Compound; Symmetry; Case; experiment; Functional; Remark; Result
ThMn12-type Be12Ti; -; -; -; DFT-PBEsol; -; cell volume per atom 8.6 Å³ per atom
PdAuSn6Bi2; P2; +1.2% biaxial strain in the (100) plane; -; DFT-PBEsol; -; "lattice constant a 6.526 Å; b-axis lattice constant 6.637 Å; lattice parameter c 6.765 Å; density 9.329 g/cm³; mean NN distance 2.832 Å; minimum first-shell distance around Pd 2.778 Å"
trigonal ZrSiC2; P3m1; (0001)-plane biaxial strain: +1%; -; DFT-PBEsol; -; cell volume per atom 13.3 Å³ per atom
rhombohedral InBPSb; R3m; -; -; HSE06@PBE; -; calculated E_gap 1.02 eV
BaAg2Se2; I4/mmm; +2% biaxial strain in the (001) plane; -; DFT-PBE; -; "lattice constant a 4.329 Å; lattice parameter c 13.91 Å; density 6.510 g/cm³; mean NN distance 2.938 Å; minimum first-shell distance around Se 2.797 Å; largest Se–ligand distance in the first coordination shell 2.797 Å"
WZ aluminum arsenide; -; under uniaxial strain of +0.75% in the [1-100] direction; unstrained AlAs (zinc blende, F-43m): highest zone-centre phonon 363 cm⁻¹ (Raman); GFN1-xTB (tight binding); without LO-TO splitting; highest optical phonon frequency at Γ 343 cm-1
CaPbC2O6; R-3; -; -; DFT (r2SCAN); -; calculated direct gap E_g,dir 4.791 eV
tetragonal barium hafnium zirconium oxide (Ba2HfZrO6); P4/mmm; under uniaxial strain of -0.5% in the [110] direction; -; DFT-PBEsol; -; "strain energy per atom 0.323 meV/atom; applied uniaxial stress (σ > 0 for tension) -1.229 GPa"
InGaSSe; -; sheet, +1% biaxial strain in its plane; -; DFT (LDA); doubtful; E_vac − E_VBM 6.03 eV
hexagonal tantalum molybdenum sulfide (TaMo3S8); P-6m2; +4.5% uniaxial deformation along [0001], cell otherwise fixed; -; DFT (LDA); -; DOS within ~0.4 eV of E_F 0.174 states/eV per atom
orthorhombic molybdenum rhenium telluride (Mo3ReTe8); Pmm2; -; -; rev-vdW-DF2; -; ΔE_f -0.15 eV/atom
PdCo; R-3m; -2.25% biaxial strain in the (0001) plane; unstrained PdCo (alloy, Fm-3m): ordered moment 2 μB (for Co, neutron diffuse scattering); DFT (r2SCAN); not the ground state; "DOS within ~0.4 eV of E_F 1.215 states/eV per atom; maximum local spin moment 2.056 μB"
hexagonal In2SbCl; P-6m2; -; -; DFT (LDA); -; ΔE_f -0.27 eV/atom
monoclinic W4Se7Te; Pm; under biaxial strain of +1.6% in the (001) plane, other dimensions fixed; -; r2SCAN+D3(BJ); -; "strain energy per atom 7.418 meV/atom; average in-plane stress (σ_xx + σ_yy)/2 (tensile > 0) 3.486 GPa"
tetragonal barium titanate; -; (001)-plane biaxial strain: +1.5%; unstrained BaTiO3 (P4mm): volume 12.81 Å³/atom (298 K, diffraction); PET-MAD-S 1.6 (machine-learned potential); -; cell volume per atom 13.1 Å³ per atom
cubic LiAlPtSn intermetallic; F-43m; -; -; MACE-MPA-0 (machine-learned potential); -; "Voigt–Reuss–Hill shear modulus 9.02 GPa; isotropic Young's modulus in the Voigt–Reuss–Hill (VRH) scheme 26.16 GPa; elastic constant C11 92.55 GPa; elastic constant C12 84.85 GPa; elastic constant C44 15.76 GPa; Voigt-Reuss-Hill Poisson ratio ν_VRH 0.450"
SrAg2Si2; I4/mmm; +2% biaxial strain in the (001) plane; -; DFT-PBEsol; doubtful; strain energy per atom 5.521 meV/atom
rhombohedral HAsSe3; R-3; -; -; PBE+D3(BJ); -; ΔE_f 0.23 eV/atom
monoclinic cobalt boride (Co4B3); C2/c; -; -; PET-OMat-S (machine-learned potential); -; bulk modulus B 260 GPa
cubic aluminum phosphide; -; in the GaP lattice; unstrained AlP (F-43m): band gap 2.45 eV (300 K, indirect); GW (G0W0 from PBE); -; calculated E_gap 2.28 eV
cubic Y4CrGa12 intermetallic; Im-3m; -; -; DFT-PBE; -; ΔE_f -0.50 eV/atom
rhombohedral Cd3ZnS3Se; R3m; -; -; PBEsol+D3; without LO-TO splitting; highest optical phonon frequency at Γ 322 cm-1
trigonal cadmium mercury zinc sulfide (CdHg3Zn2S6); P3m1; -; -; SevenNet-l3i5 (machine-learned potential); -; ΔE_f -0.41 eV/atom
monoclinic magnesium zinc oxide (MgZnO2); C2/m; -; MgZnO2 (alloy, P63mc): band gap 4.5 eV (film); PBE+D3; -; calculated direct gap E_g,dir 2.361 eV
cubic AgAu2Sn intermetallic; F-43m; -; -; DFT-PBEsol; -; cell volume per atom 18.6 Å³ per atom
cubic RuPtAgAl intermetallic; F-43m; -; -; PET-OMat-S (machine-learned potential); -; ΔE_f -0.16 eV/atom
KLiTa2O6; R3; -; -; DFT-PBEsol; -; "lowest Γ-point phonon frequency excluding acoustic modes (imaginary reported as negative) 82.16 cm-1; orientationally averaged electronic relative permittivity ε_r,∞ 3.448; long-wavelength index of refraction (isotropic average) 1.857; double refraction (n_e − n_o) -0.395"
trigonal Sc3B5N8; P3m1; -; -; r2SCAN+SOC; -; DOS within ~0.4 eV of E_F 0.301 states/eV per atom
orthorhombic palladium copper antimonide (Pd3Cu3Sb2); Pmm2; in the Ag3Cu3Sb2 lattice; -; DFT-PBE; -; calculated E_gap 0.00 eV
tetragonal rubidium copper telluride (RbCuTe); P4/nmm; -; -; DFT-PBE; -; cell volume per atom 30.3 Å³ per atom
IrCo2Al; P4/mmm; -; -; SCAN; -; calculated E_gap 0.00 eV
rhombohedral indium aluminum oxide (InAl3O6); R-3; -; -; DFT-PBEsol; -; ΔE_f -2.72 eV/atom